Calculations on ZrTaSi in P4/nmm with optB86b-vdW (remark: doubtful) yield a DOS near EF (about ±0.2 eV) of 0.404 states/eV per atom.

With PET-OMAD-S (machine-learned potential), we obtain for CsCl-type RuSi (uniaxial strain ε = -3.6% along [111]) (remark: without LO-TO splitting) a highest optical phonon frequency at Γ of 333 cm-1.

Calculations on YRhIn2 in Cmcm with PBEsol yield a ρ of 8.297 g/cm^3, a mean nearest-neighbor separation of 2.761 angstrom, a lattice constant a of 4.334 angstrom, a unit-cell edge length b of 10.07 angstrom, a unit-cell edge length c of 7.734 angstrom and an avg. 1NN shell distance (Y site) of 2.856 angstrom.

Calculations on Y4MgAg in P4/mmm with r2SCAN+SOC yield an average volume per atom of 28.5 A^3/atom.

With LDA (VWN), we obtain for Mg3ZnSe4 in Amm2 (+2% biaxial strain in the (010) plane) a theoretical bandgap energy of 1.70 eV.

Calculations on AgPbSeF in P4/nmm ((001) in-plane biaxial strain of -1.5%) with r2SCAN yield a lattice constant a of 4.065 angstrom, a unit-cell edge length c of 9.714 angstrom, a ρ of 8.543 g/cm^3, a mean nearest-neighbor separation of 2.660 angstrom, a shortest F nearest-neighbour distance of 2.537 angstrom and a maximum first-shell F–neighbour separation r_max of 2.537 angstrom.

With HSE06, we obtain for VSn2Se4Te2 in C2/m (on the lattice of VPt2Se4Te2) a DOS near EF (about ±0.2 eV) of 0.287 states/eV per atom, a spin polarisation near the Fermi level of 6.33 % and a largest on-site spin moment of 1.874 Bohr magnetons.

Calculations on LiZnSH in R-3m with MS0 yield a formation enthalpy of -0.67 eV atom⁻¹.

Experiment gives CdS0.8Te0.2 (alloy, wurtzite, P63mc) an optical gap of 2.0 eV (film, direct allowed transition, optical transmission). With HSE06, we obtain for ordered CdS0.8Te0.2 in I-4m2 a theoretical lowest direct bandgap of 1.384 eV.

With PBEsol, we obtain for Pb2SeTe in P-6m2 (remark: without LO-TO splitting) a highest optical phonon frequency at Γ of 140 cm-1.

Calculations on ordered Ge0.5Si0.5O2 in Cmmm (at 16 GPa) with PBEsol yield a theoretical bandgap energy of 3.79 eV.

With PET-MAD-S 1.6 (machine-learned potential), we obtain for ordered Si0.5Ge0.25Sn0.25 in R-3m a formation enthalpy of 0.12 eV atom⁻¹.

With r2SCAN, we obtain for K2UO4 in I4/mmm a low-frequency dielectric constant of 11.9.

Calculations on RbLiZnO2 in P3m1 with PBEsol yield an average volume per atom of 13.4 A^3/atom.

When TaIrSi (Pnma) is measured, the volume is 14.64 Å³/atom (diffraction). Calculations on TaIrSi in F-43m with BLYP yield an average volume per atom of 18.2 A^3/atom.

Calculations on LaY3Fe4C4 in I4mm with r2SCAN yield a DOS near EF (about ±0.4 eV) of 0.815 states/eV per atom, a Hill shear modulus of 50.96 GPa, a VRH Young's modulus of 130.0 GPa, an elastic constant C11 of 226.1 GPa, an elastic constant C12 of 18.40 GPa and an elastic constant C13 of 68.66 GPa.

With PBEsol, we obtain for NbNiCu2 in Pmmn a bulk elastic modulus of 197 GPa.

With r2SCAN-L, we obtain for CaY3 in P-6m2 an average volume per atom of 34.6 A^3/atom.

With HSE06+D3(BJ), we obtain for 2H-NbS2 in P63/mmc (uniaxial strain ε = +2% along [11-20]) a DOS near EF (about ±0.2 eV) of 0.717 states/eV per atom, a strain-induced change in total energy of 4.278 meV atom⁻¹ and an axial stress under uniaxial loading (tensile positive) of 3.447 GPa.

Calculations on RbAlSe2 in R-3m with r2SCAN yield a lowest zone-center optical phonon frequency (negative if imaginary) of 72.88 cm-1, a mean κ_lat (T = 300 K) of 2.464 W/mK, a basal-plane (⊥ c) lattice thermal conductivity at T = 300 K of 2.699 W/mK, a lattice thermal conductivity κL along c at 300 K of 1.994 W/mK and an average lattice thermal conductivity of the isotopically pure crystal at 300 K of 2.485 W/mK.

With r2SCAN+rVV10, we obtain for MnP-type NiSi in Pnma (uniaxial strain ∥ [100]: +2%, transverse dimensions constant) a DOS near EF (about ±0.2 eV) of 0.238 states/eV per atom, a strain-induced change in total energy of 4.616 meV atom⁻¹ and an axial stress under uniaxial loading (tensile positive) of 6.155 GPa.

Calculations on SrNi3Si2 in P6/mmm with r2SCAN yield an average volume per atom of 14.7 A^3/atom.

With DD-RSH-CAM, we obtain for AlGaO2Cl2 in Pmm2 (fixed AlInO2Cl2 cell) a theoretical bandgap energy of 7.22 eV.

With PET-OMat-S (machine-learned potential), we obtain for BaPt2As in I-42d an average volume per atom of 28.6 A^3/atom.